First-principles data

MgNiGeO4 in Imma, orthorhombic by r2SCAN+U -> compression modulus 177 GPa
PrP in Fm-3m by r2SCAN+rVV10 -> compression modulus 82 GPa; vs experiment: bulk modulus 74 GPa (powder, high-pressure synchrotron X-ray diffraction)